Relaxed structures from a DFT study of Cu on Si's site in HfSiO4 (I41/amd)

They can include metastable forms and reference structures, such as a clean host or a free molecule. Learned potentials proposed many of the starting structures, and made any amorphous part.

A periodic cell (CuHf16O64Si15, charge -3), relaxed in r2SCAN with forces of up to 0.12 eV/Å left:
96
Lattice="6.5812 -6.5812 5.9708 6.5812 6.5812 5.9708 -6.5812 -6.5812 5.9708" pbc="T T T"
O -1.226 -1.63 2.663
O 1.228 -1.628 2.663
Si 0 -1.633 3.717
Hf 3.239 1.642 3.804
O 3.32 -0.445 4.147
O 3.292 -2.864 4.156
O 0.001 -2.871 4.787
O -0.001 -0.469 4.846
Hf 0 -4.939 5.224
Si 3.292 -1.647 5.224
O -4.475 -4.938 5.609
O 4.473 -4.937 5.608
O -2.07 -4.936 5.661
O 2.069 -4.937 5.661
O 4.535 1.645 5.678
O 2.094 1.648 5.792
O 2.074 -1.645 6.292
O 4.493 -1.621 6.302
Hf 6.581 -1.691 6.642
Si -3.307 -4.938 6.733
Si 3.305 -4.937 6.733
Hf 0.001 -1.64 6.699
Hf 6.581 5.002 6.651
Si 3.34 1.646 6.778
O 6.574 -6.262 6.88
O 6.576 -3.591 6.855
O 0 -6.148 7.109
O 0 -3.726 7.111
O 6.582 0.433 7.144
O 6.582 2.864 7.147
O -3.302 -6.165 7.787
O 3.304 -6.165 7.787
O -3.308 -3.711 7.788
O 3.307 -3.71 7.788
O 3.351 0.419 7.841
O 3.353 2.871 7.843
Hf -3.306 -8.21 8.21
Hf 3.308 -8.21 8.209
Si 0.001 -4.937 8.207
Cu 6.593 -4.875 8.221
Hf 3.308 -1.663 8.209
Si 6.581 1.648 8.211
O -1.225 -8.166 8.575
O 1.226 -8.165 8.576
O -1.225 -1.703 8.58
O 1.226 -1.703 8.58
O 5.354 -1.659 8.631
O 7.809 -1.659 8.63
O -1.214 -4.937 9.273
O 1.216 -4.937 9.273
O 5.371 1.644 9.309
O 7.792 1.644 9.308
Si 0 -8.177 9.64
O 5.243 -4.963 9.557
O 7.922 -4.972 9.561
Si 0.001 -1.692 9.645
Si 6.582 -1.666 9.684
Hf 3.283 1.644 9.722
Hf 9.88 1.644 9.724
Hf 3.346 -4.939 9.773
O 3.29 -9.445 10.127
O 3.266 -7.026 10.118
O 9.892 -2.85 10.117
O 3.27 -2.849 10.117
O 3.289 -0.429 10.127
O 9.874 -0.429 10.127
O 0 -9.425 10.626
O 0.002 -0.447 10.637
O 0 -6.983 10.741
O 0.001 -2.887 10.743
O 6.583 -2.836 10.808
O 6.581 -0.429 10.758
Hf 6.581 -4.944 11.13
Si 3.291 -8.228 11.195
Hf 0 -4.932 11.194
Si 3.29 -1.647 11.195
Si 9.873 -1.647 11.195
Hf -0.002 -11.518 11.264
O 2.047 -4.936 11.649
O 4.488 -4.936 11.76
O 2.089 -8.203 12.272
O 4.508 -8.227 12.264
O 2.088 -1.666 12.273
O 11.076 -1.669 12.272
O 4.509 -1.65 12.262
O 8.655 -1.649 12.262
Si 3.242 -4.936 12.748
Hf 6.582 -1.655 12.666
O 6.582 -6.177 13.13
O 6.581 -3.696 13.131
O 3.23 -6.162 13.812
O 3.23 -3.711 13.813
Hf 3.274 -8.244 14.181
Si 6.582 -4.936 14.181
O 5.341 -4.938 15.231
O 7.822 -4.938 15.231

A periodic cell (CuHf16O64Si15, charge -1, atomic moments summing to 1.9 μB), relaxed in r2SCAN with forces of up to 0.25 eV/Å left:
96
Lattice="6.5812 -6.5812 5.9708 6.5812 6.5812 5.9708 -6.5812 -6.5812 5.9708" pbc="T T T"
O -1.213 -1.615 2.649
O 1.215 -1.616 2.651
Si 0.001 -1.63 3.729
Hf 3.266 1.644 3.765
O 3.288 -2.857 4.147
O 3.303 -0.43 4.15
O 0 -2.867 4.793
O 0 -0.452 4.845
Hf 0 -4.936 5.224
Si 3.293 -1.644 5.225
O -4.484 -4.936 5.605
O 4.485 -4.937 5.604
O -2.069 -4.936 5.657
O 2.07 -4.938 5.656
O 2.09 1.644 5.725
O 4.522 1.645 5.652
O 2.08 -1.65 6.304
O 4.507 -1.634 6.3
Si -3.306 -4.937 6.721
Si 3.306 -4.936 6.72
Hf 6.583 -1.668 6.682
Hf 0 -1.647 6.704
Hf 6.583 4.958 6.682
Si 3.324 1.645 6.752
O 6.582 -6.193 6.912
O 6.583 -3.68 6.913
O 0 -6.149 7.119
O 0.001 -3.723 7.119
O 6.582 0.426 7.141
O 6.58 2.864 7.141
O -3.32 -6.152 7.799
O 3.321 -6.15 7.8
O -3.32 -3.722 7.8
O 3.32 -3.723 7.8
O 3.332 0.423 7.822
O 3.332 2.867 7.821
Hf -3.3 -8.218 8.21
Hf 3.301 -8.218 8.212
Si 0 -4.936 8.206
Cu 6.58 -4.938 8.21
Hf 3.3 -1.655 8.21
Si 6.582 1.645 8.215
O -1.222 -8.185 8.598
O 1.223 -8.185 8.599
O -1.223 -1.688 8.599
O 1.223 -1.687 8.598
O 5.367 -1.676 8.621
O 7.796 -1.676 8.621
O -1.218 -4.936 9.279
O 1.218 -4.937 9.279
O 5.368 1.644 9.3
O 7.794 1.646 9.302
O 5.324 -4.937 9.508
O 7.838 -4.936 9.508
Si 0 -8.194 9.668
Hf 3.313 -4.937 9.741
Si 0.001 -1.679 9.667
Si 6.581 -1.661 9.7
Hf 3.293 1.645 9.717
Hf 9.87 1.646 9.713
O 3.297 -9.438 10.116
O 3.281 -7.01 10.122
O 3.28 -2.861 10.12
O 9.882 -2.861 10.121
O 3.295 -0.434 10.117
O 9.867 -0.435 10.116
O -0.002 -9.428 10.694
O 0.001 -0.445 10.694
O -0.001 -6.995 10.767
O 0 -2.877 10.767
O 6.582 -2.839 10.816
O 6.583 -0.425 10.764
Hf 0.002 -11.518 11.179
Si 3.29 -8.225 11.195
Hf 0.002 -4.937 11.197
Hf 6.581 -4.937 11.213
Si 3.289 -1.648 11.195
Si 9.874 -1.648 11.196
O 2.059 -4.935 11.624
O 4.492 -4.935 11.698
O 2.075 -8.217 12.268
O 4.503 -8.232 12.274
O 2.076 -1.658 12.27
O 11.088 -1.656 12.27
O 4.502 -1.642 12.274
O 8.662 -1.64 12.276
Si 3.257 -4.937 12.724
Hf 6.581 -1.644 12.676
O 6.582 -6.166 13.123
O 6.583 -3.706 13.123
O 3.249 -6.16 13.792
O 3.25 -3.714 13.792
Hf 3.281 -8.236 14.178
Si 6.581 -4.936 14.181
O 5.351 -4.937 15.239
O 7.812 -4.936 15.239

A periodic cell (CuHf16O64Si15, charge +1), relaxed in r2SCAN with forces of up to 0.13 eV/Å left:
96
Lattice="6.5812 -6.5812 5.9708 6.5812 6.5812 5.9708 -6.5812 -6.5812 5.9708" pbc="T T T"
O -1.208 -1.61 2.642
O 1.209 -1.609 2.643
Si 0 -1.628 3.735
Hf 3.338 1.645 3.732
O 3.284 -2.857 4.139
O 3.292 -0.42 4.151
O 0 -2.86 4.799
O -0.002 -0.431 4.836
Hf 0.001 -4.937 5.226
Si 3.292 -1.645 5.224
O -4.507 -4.935 5.616
O -2.077 -4.936 5.649
O 2.078 -4.937 5.65
O 4.507 -4.935 5.616
O 4.523 1.646 5.635
O 2.083 1.647 5.676
O 2.08 -1.652 6.31
O 4.516 -1.646 6.298
Si -3.308 -4.937 6.715
Si 3.308 -4.936 6.715
Hf 0 -1.656 6.715
Hf 6.581 -1.599 6.717
Si 3.32 1.646 6.729
Hf 6.581 4.893 6.72
O 6.583 -6.126 6.927
O 6.577 -3.743 6.928
O 0.001 -6.153 7.119
O 0.001 -3.721 7.119
O 6.582 0.438 7.138
O 6.583 2.855 7.139
O -3.323 -6.145 7.807
O 3.326 -6.145 7.808
O -3.329 -3.729 7.809
O 3.327 -3.727 7.808
O 3.319 0.424 7.801
O 3.32 2.865 7.802
Hf -3.291 -8.226 8.21
Hf 3.292 -8.225 8.209
Si 0.001 -4.937 8.193
Cu 6.583 -4.929 8.21
Hf 3.292 -1.647 8.21
Si 6.581 1.646 8.228
O -1.22 -8.198 8.618
O 1.221 -8.198 8.619
O -1.22 -1.675 8.619
O 1.22 -1.675 8.619
O 5.373 -1.68 8.612
O 7.79 -1.68 8.611
O -1.208 -4.936 9.282
O 1.209 -4.935 9.282
O 5.366 1.644 9.301
O 7.797 1.644 9.301
O 7.775 -4.956 9.492
O 5.39 -4.939 9.493
Si 0.001 -8.198 9.691
Hf 3.246 -4.936 9.7
Si 0 -1.674 9.692
Si 6.581 -1.664 9.705
Hf 3.3 1.645 9.705
Hf 9.863 1.644 9.707
O 3.297 -9.438 10.11
O 3.291 -7.002 10.122
O 3.291 -2.87 10.12
O 9.871 -2.871 10.121
O 3.296 -0.434 10.111
O 9.867 -0.434 10.111
O 0.001 -9.434 10.744
O 0 -0.437 10.745
O 0.001 -6.994 10.786
O 0.001 -2.876 10.787
O 6.584 -2.864 10.801
O 6.581 -0.434 10.771
Hf -0.001 -11.517 11.101
Si 3.29 -8.226 11.196
Hf -0.001 -4.935 11.195
Si 3.29 -1.647 11.196
Si 9.874 -1.647 11.195
Hf 6.582 -4.938 11.289
O 2.059 -4.936 11.605
O 4.499 -4.936 11.646
O 2.066 -8.227 12.27
O 4.502 -8.234 12.282
O 2.066 -1.646 12.271
O 4.503 -1.641 12.28
O 8.661 -1.64 12.28
O 11.098 -1.646 12.27
Si 3.262 -4.936 12.699
Hf 6.582 -1.637 12.685
O 6.582 -6.167 13.127
O 6.582 -3.706 13.127
O 3.261 -6.157 13.772
O 3.261 -3.717 13.773
Hf 3.29 -8.229 14.182
Si 6.582 -4.936 14.18
O 5.351 -4.936 15.234
O 7.812 -4.936 15.234

A periodic cell (CuHf16O64Si15, charge -2, atomic moments summing to 1 μB), relaxed in r2SCAN with forces of up to 0.28 eV/Å left:
96
Lattice="6.5812 -6.5812 5.9708 6.5812 6.5812 5.9708 -6.5812 -6.5812 5.9708" pbc="T T T"
O -1.205 -1.603 2.641
O 1.233 -1.634 2.674
Si 0.001 -1.631 3.726
Hf 3.237 1.624 3.781
O 3.333 -0.449 4.143
O 3.298 -2.873 4.161
O -0.005 -2.87 4.791
O -0.054 -0.465 4.853
Hf -0.001 -4.936 5.224
Si 3.289 -1.648 5.225
O 4.471 -4.99 5.596
O -4.475 -4.885 5.601
O -2.068 -4.931 5.659
O 2.067 -4.943 5.658
O 4.524 1.644 5.661
O 2.09 1.671 5.753
O 2.064 -1.639 6.289
O 4.488 -1.605 6.308
Si -3.306 -4.939 6.725
Si 3.306 -4.935 6.724
Hf 6.563 -1.699 6.667
Hf -0.011 -1.644 6.704
Hf 6.6 5.001 6.673
Si 3.33 1.653 6.762
O 6.748 -6.22 6.894
O 6.395 -3.642 6.884
O 0.005 -6.149 7.116
O -0.003 -3.725 7.117
O 6.573 0.426 7.143
O 6.589 2.867 7.143
O -3.299 -6.17 7.777
O 3.332 -6.142 7.809
O -3.336 -3.733 7.811
O 3.302 -3.705 7.777
O 3.327 0.43 7.831
O 3.35 2.878 7.828
Hf -3.297 -8.223 8.21
Hf 3.313 -8.206 8.212
Si 0.002 -4.937 8.21
Cu 6.614 -4.905 8.21
Hf 3.296 -1.652 8.21
Si 6.581 1.647 8.21
O -1.215 -8.19 8.589
O 1.235 -8.168 8.592
O -1.235 -1.704 8.594
O 1.214 -1.683 8.59
O 5.348 -1.654 8.642
O 7.785 -1.691 8.61
O -1.218 -4.944 9.278
O 1.222 -4.928 9.277
O 5.368 1.648 9.303
O 7.793 1.64 9.304
O 7.875 -5.125 9.536
O 5.297 -4.771 9.526
Si 0.009 -8.188 9.657
Hf 3.357 -4.919 9.75
Si -0.009 -1.685 9.659
Si 6.579 -1.661 9.696
Hf 9.873 1.635 9.713
Hf 3.288 1.655 9.718
O 3.304 -9.428 10.11
O 3.292 -7.006 10.127
O 9.872 -2.867 10.125
O 3.255 -2.844 10.112
O 3.283 -0.419 10.132
O 9.856 -0.447 10.109
O 0.025 -9.429 10.666
O -0.025 -0.444 10.669
O -0.002 -6.994 10.758
O 0.001 -2.878 10.759
O 6.633 -2.831 10.819
O 6.587 -0.424 10.762
Hf -0.002 -11.519 11.217
Si 3.286 -8.223 11.196
Hf 0.004 -4.935 11.197
Hf 6.579 -4.94 11.174
Si 9.876 -1.651 11.196
Si 3.292 -1.645 11.195
O 2.059 -4.935 11.632
O 4.493 -4.961 11.723
O 2.068 -8.228 12.264
O 4.491 -8.244 12.282
O 2.093 -1.683 12.278
O 4.517 -1.654 12.259
O 8.672 -1.633 12.282
O 11.092 -1.645 12.265
Si 3.252 -4.946 12.733
Hf 6.591 -1.649 12.675
O 6.58 -6.171 13.126
O 6.584 -3.702 13.126
O 3.232 -6.172 13.797
O 3.254 -3.722 13.801
Hf 3.268 -8.249 14.178
Si 6.581 -4.936 14.181
O 5.347 -4.939 15.236
O 7.815 -4.935 15.236

A periodic cell (CuHf16O64Si15, atomic moments summing to 0.9 μB), relaxed in r2SCAN with forces of up to 0.17 eV/Å left:
96
Lattice="6.5812 -6.5812 5.9708 6.5812 6.5812 5.9708 -6.5812 -6.5812 5.9708" pbc="T T T"
O -1.198 -1.594 2.631
O 1.224 -1.633 2.658
Si 0.002 -1.631 3.733
Hf 3.299 1.628 3.739
O 3.295 -2.873 4.149
O 3.309 -0.438 4.143
O -0.004 -2.868 4.794
O -0.047 -0.444 4.843
Hf 0 -4.94 5.224
Si 3.289 -1.652 5.222
O 4.494 -4.992 5.601
O -4.493 -4.893 5.601
O 4.52 1.638 5.637
O -2.071 -4.936 5.651
O 2.072 -4.944 5.651
O 2.086 1.654 5.684
O 2.068 -1.646 6.296
O 4.502 -1.63 6.302
Si -3.308 -4.942 6.712
Si 3.309 -4.939 6.711
Hf -0.011 -1.657 6.709
Hf 6.568 -1.642 6.71
Si 3.318 1.647 6.733
Hf 6.596 4.928 6.705
O 6.769 -6.148 6.93
O 6.396 -3.737 6.928
O 0.004 -6.155 7.12
O -0.003 -3.724 7.12
O 6.575 0.427 7.135
O 6.588 2.857 7.135
O -3.307 -6.162 7.789
O 3.344 -6.137 7.815
O -3.344 -3.742 7.814
O 3.308 -3.717 7.787
O 3.313 0.427 7.806
O 3.33 2.871 7.803
Hf -3.286 -8.235 8.207
Hf 3.303 -8.218 8.207
Si 0 -4.939 8.199
Cu 6.576 -4.944 8.208
Hf 3.288 -1.646 8.208
Si 6.582 1.642 8.217
O -1.213 -8.209 8.611
O 1.23 -8.192 8.615
O -1.229 -1.685 8.614
O 1.215 -1.671 8.608
O 5.359 -1.665 8.627
O 7.78 -1.703 8.601
O -1.216 -4.947 9.279
O 1.217 -4.933 9.28
O 5.367 1.645 9.296
O 7.797 1.638 9.296
O 7.788 -5.121 9.485
O 5.374 -4.749 9.488
Si 0.007 -8.204 9.685
Hf 3.282 -4.925 9.709
Si -0.005 -1.678 9.683
Si 6.58 -1.667 9.703
Hf 9.865 1.63 9.707
Hf 3.299 1.652 9.706
O 3.308 -9.429 10.101
O 3.299 -6.998 10.124
O 3.271 -2.86 10.113
O 9.866 -2.881 10.123
O 9.854 -0.45 10.101
O 3.289 -0.426 10.119
O 0.014 -9.437 10.734
O -0.009 -0.446 10.732
O -0.002 -7.003 10.782
O 0.003 -2.88 10.777
O 6.631 -2.851 10.815
O 6.587 -0.43 10.764
Hf 0.001 -11.521 11.135
Si 3.285 -8.225 11.193
Hf -0.002 -4.939 11.191
Si 9.878 -1.655 11.193
Si 3.295 -1.646 11.193
Hf 6.582 -4.938 11.252
O 2.061 -4.937 11.608
O 4.495 -4.954 11.655
O 2.059 -8.238 12.264
O 4.49 -8.247 12.286
O 2.081 -1.669 12.273
O 4.516 -1.652 12.267
O 8.674 -1.632 12.286
O 11.105 -1.64 12.263
Si 3.263 -4.946 12.703
Hf 6.593 -1.641 12.682
O 6.578 -6.17 13.122
O 6.585 -3.709 13.123
O 3.251 -6.17 13.773
O 3.269 -3.727 13.778
Hf 3.279 -8.244 14.179
Si 6.582 -4.94 14.178
O 5.352 -4.946 15.236
O 7.812 -4.938 15.235

A periodic cell (CuHf16O64Si15, atomic moments summing to 2.8 μB), relaxed in r2SCAN with forces of up to 0.15 eV/Å left:
96
Lattice="6.5812 -6.5812 5.9708 6.5812 6.5812 5.9708 -6.5812 -6.5812 5.9708" pbc="T T T"
O -1.213 -1.635 2.645
O 1.217 -1.635 2.648
Si 0.001 -1.639 3.728
Hf 3.325 1.642 3.747
O 3.292 -2.865 4.144
O 3.304 -0.431 4.144
O -0.002 -2.866 4.8
O -0.001 -0.436 4.822
Hf 0.001 -4.94 5.223
Si 3.292 -1.648 5.222
O -4.503 -4.938 5.624
O -2.074 -4.938 5.644
O 2.074 -4.942 5.645
O 4.504 -4.941 5.624
O 4.52 1.641 5.644
O 2.082 1.639 5.678
O 2.075 -1.649 6.3
O 4.509 -1.636 6.3
Si -3.3 -4.94 6.717
Si 3.301 -4.94 6.717
Hf 0.001 -1.651 6.705
Hf 6.581 -1.616 6.7
Si 3.31 1.641 6.733
Hf 6.581 4.899 6.701
O 6.579 -6.211 6.969
O 6.584 -3.668 6.97
O -0.001 -6.157 7.12
O 0.002 -3.723 7.121
O 6.584 0.434 7.134
O 6.581 2.85 7.134
O -3.304 -6.156 7.798
O 3.304 -6.154 7.801
O -3.304 -3.727 7.801
O 3.305 -3.723 7.798
O 3.311 0.422 7.806
O 3.312 2.862 7.805
Hf -3.294 -8.227 8.208
Hf 3.296 -8.226 8.206
Si 0.001 -4.94 8.196
Cu 6.583 -4.939 8.208
Hf 3.295 -1.653 8.207
Si 6.582 1.642 8.22
O -1.218 -8.21 8.609
O 1.221 -8.209 8.611
O -1.22 -1.671 8.611
O 1.219 -1.669 8.609
O 5.365 -1.662 8.618
O 7.795 -1.663 8.614
O -1.207 -4.939 9.282
O 1.209 -4.941 9.283
O 5.365 1.64 9.296
O 7.799 1.644 9.295
O 5.311 -4.945 9.447
O 7.854 -4.939 9.446
Si 0 -8.211 9.683
Hf 3.259 -4.94 9.714
Si 0 -1.668 9.683
Si 6.582 -1.659 9.699
Hf 3.293 1.642 9.709
Hf 9.871 1.641 9.712
O 3.293 -9.444 10.113
O 3.281 -7.012 10.118
O 3.278 -2.866 10.115
O 9.883 -2.868 10.118
O 3.29 -0.433 10.116
O 9.871 -0.435 10.113
O -0.002 -9.44 10.738
O 0.003 -0.44 10.738
O 0 -7.001 10.773
O 0.002 -2.878 10.772
O 6.583 -2.863 10.791
O 6.583 -0.432 10.771
Hf -0.001 -11.521 11.162
Si 3.29 -8.23 11.194
Hf -0.001 -4.939 11.193
Hf 6.583 -4.94 11.225
Si 3.29 -1.65 11.194
Si 9.873 -1.65 11.193
O 2.062 -4.939 11.614
O 4.5 -4.938 11.649
O 2.072 -8.22 12.27
O 4.505 -8.233 12.275
O 2.073 -1.662 12.272
O 11.092 -1.66 12.269
O 4.507 -1.65 12.271
O 8.658 -1.647 12.274
Si 3.272 -4.94 12.703
Hf 6.583 -1.647 12.675
O 6.581 -6.164 13.111
O 6.582 -3.716 13.111
O 3.269 -6.16 13.775
O 3.27 -3.722 13.778
Hf 3.287 -8.235 14.181
Si 6.582 -4.94 14.179
O 5.358 -4.94 15.246
O 7.806 -4.939 15.247

A periodic cell (CuHf16O64Si15, charge -3), relaxed in r2SCAN with forces of up to 0.38 eV/Å left:
96
Lattice="6.5812 -6.5812 5.9708 6.5812 6.5812 5.9708 -6.5812 -6.5812 5.9708" pbc="T T T"
O 1.227 -1.668 2.637
O -1.228 -1.664 2.655
Si 0.005 -1.627 3.702
Hf 3.252 1.647 3.792
O 3.291 -2.862 4.134
O 3.289 -0.441 4.14
O 0.002 -2.86 4.784
O 0.033 -0.449 4.819
Hf -0.008 -4.932 5.214
Si 3.292 -1.651 5.213
O -4.488 -4.97 5.608
O -2.078 -4.947 5.647
O 4.449 -4.915 5.573
O 2.056 -4.939 5.65
O 4.535 1.634 5.66
O 2.095 1.594 5.774
O 2.082 -1.658 6.288
O 4.501 -1.639 6.285
Hf 6.573 4.958 6.628
Si -3.313 -4.946 6.726
Si 3.299 -4.943 6.713
Hf 6.585 -1.775 6.67
Hf 0.007 -1.635 6.683
O 6.385 -6.306 6.83
Si 3.341 1.623 6.764
O 6.558 -3.664 6.917
O -0.002 -6.15 7.105
O -0.002 -3.727 7.104
O 6.583 0.405 7.138
O 6.578 2.84 7.126
O -3.281 -6.167 7.793
O 3.312 -6.177 7.761
O -3.274 -3.711 7.77
O 3.306 -3.724 7.778
O 3.363 0.403 7.833
O 3.342 2.851 7.827
Hf -3.305 -8.219 8.2
Hf 3.31 -8.226 8.201
Cu 6.922 -5.271 8.209
Si 0.013 -4.939 8.201
Hf 3.315 -1.677 8.201
Si 6.58 1.625 8.198
O -1.222 -8.185 8.585
O 1.227 -8.189 8.576
O -1.215 -1.699 8.568
O 1.236 -1.722 8.567
O 5.361 -1.664 8.62
O 7.814 -1.675 8.641
O -1.202 -4.939 9.273
O 1.233 -4.948 9.261
O 5.369 1.642 9.296
O 7.793 1.645 9.291
O 5.304 -4.927 9.478
Si 0.005 -8.2 9.649
O 7.94 -4.669 9.576
Si 0.012 -1.701 9.632
Hf 3.413 -4.947 9.731
Si 6.58 -1.657 9.687
Hf 3.277 1.632 9.719
Hf 9.876 1.644 9.702
O 3.282 -9.457 10.118
O 3.281 -7.031 10.103
O 3.282 -2.864 10.114
O 9.943 -2.846 10.102
O 3.293 -0.443 10.11
O 9.872 -0.429 10.121
O 0.002 -9.447 10.647
O 0.029 -0.456 10.623
O 0.008 -7.007 10.744
O 0.002 -2.898 10.733
O 6.585 -0.412 10.749
O 6.532 -2.801 10.834
Hf 6.579 -4.908 11.101
Si 3.291 -8.235 11.183
Hf 0.021 -4.963 11.184
Si 3.291 -1.654 11.184
Si 9.875 -1.653 11.184
Hf -0.025 -11.523 11.268
O 2.061 -4.948 11.629
O 4.5 -4.949 11.719
O 4.513 -8.222 12.248
O 8.652 -1.661 12.248
O 2.089 -8.227 12.266
O 2.082 -1.659 12.258
O 11.068 -1.704 12.267
O 4.498 -1.64 12.268
Si 3.257 -4.949 12.721
Hf 6.574 -1.652 12.666
O 6.582 -6.185 13.122
O 6.578 -3.707 13.115
O 3.244 -6.17 13.793
O 3.251 -3.72 13.784
Hf 3.285 -8.253 14.169
Si 6.584 -4.946 14.17
O 5.345 -4.944 15.223
O 7.825 -4.94 15.217

A periodic cell (CuHf16O64Si15, charge -3), relaxed in r2SCAN with forces of up to 0.15 eV/Å left:
96
Lattice="6.5812 -6.5812 5.9708 6.5812 6.5812 5.9708 -6.5812 -6.5812 5.9708" pbc="T T T"
O -1.229 -1.629 2.663
O 1.225 -1.603 2.652
Si 0 -1.607 3.713
Hf 3.279 1.671 3.82
O 3.283 -2.837 4.144
O 3.32 -0.419 4.151
O 0.005 -2.844 4.787
O 0.002 -0.438 4.838
Hf -0.008 -4.915 5.225
Si 3.293 -1.626 5.223
O -4.491 -4.938 5.616
O 4.45 -4.886 5.585
O -2.082 -4.915 5.66
O 2.056 -4.919 5.661
O 4.54 1.665 5.679
O 2.096 1.667 5.81
O 2.075 -1.624 6.29
O 4.495 -1.611 6.3
Hf 6.573 4.997 6.641
Si -3.318 -4.919 6.739
Si 3.298 -4.915 6.725
Hf 6.579 -1.709 6.657
Hf 0.003 -1.618 6.696
O 6.397 -6.264 6.839
Si 3.348 1.663 6.785
O 6.542 -3.609 6.895
O -0.002 -6.129 7.113
O -0.002 -3.707 7.109
O 6.583 0.441 7.146
O 6.583 2.874 7.144
O -3.286 -6.143 7.798
O 3.319 -6.146 7.775
O -3.297 -3.687 7.787
O 3.307 -3.692 7.784
O 3.362 0.435 7.845
O 3.362 2.887 7.851
Hf -3.303 -8.189 8.21
Hf 3.31 -8.195 8.208
Cu 6.853 -5.063 8.173
Si 0.017 -4.917 8.209
Hf 3.311 -1.645 8.209
Si 6.58 1.657 8.21
O -1.222 -8.155 8.582
O 1.227 -8.158 8.584
O -1.22 -1.684 8.581
O 1.231 -1.697 8.571
O 5.357 -1.643 8.634
O 7.81 -1.648 8.634
O -1.197 -4.914 9.278
O 1.234 -4.918 9.27
O 5.372 1.663 9.312
O 7.793 1.664 9.303
O 5.297 -4.887 9.506
Si 0.002 -8.165 9.649
O 7.954 -4.861 9.604
Si 0.01 -1.677 9.64
Hf 3.4 -4.916 9.749
Si 6.582 -1.638 9.689
Hf 3.28 1.661 9.727
Hf 9.874 1.667 9.715
O 3.282 -9.427 10.133
O 3.285 -7.003 10.113
O 3.273 -2.833 10.121
O 9.904 -2.824 10.114
O 3.291 -0.414 10.123
O 9.876 -0.405 10.129
O -0.003 -9.408 10.646
O 0.033 -0.428 10.623
O 0.003 -6.97 10.744
O 0.006 -2.869 10.744
O 6.581 -2.8 10.819
O 6.58 -0.401 10.758
Hf 6.583 -4.906 11.13
Si 3.291 -8.205 11.195
Hf 0.02 -4.926 11.194
Si 3.289 -1.627 11.195
Si 9.871 -1.627 11.194
Hf -0.027 -11.498 11.259
O 2.056 -4.92 11.645
O 4.494 -4.926 11.733
O 2.086 -8.189 12.272
O 4.508 -8.204 12.264
O 11.071 -1.679 12.27
O 2.084 -1.628 12.273
O 4.506 -1.628 12.266
O 8.653 -1.625 12.264
Si 3.252 -4.92 12.735
Hf 6.581 -1.633 12.67
O 6.579 -6.16 13.133
O 6.571 -3.678 13.128
O 3.244 -6.142 13.805
O 3.245 -3.691 13.799
Hf 3.28 -8.224 14.182
Si 6.584 -4.918 14.18
O 5.344 -4.917 15.233
O 7.826 -4.907 15.225
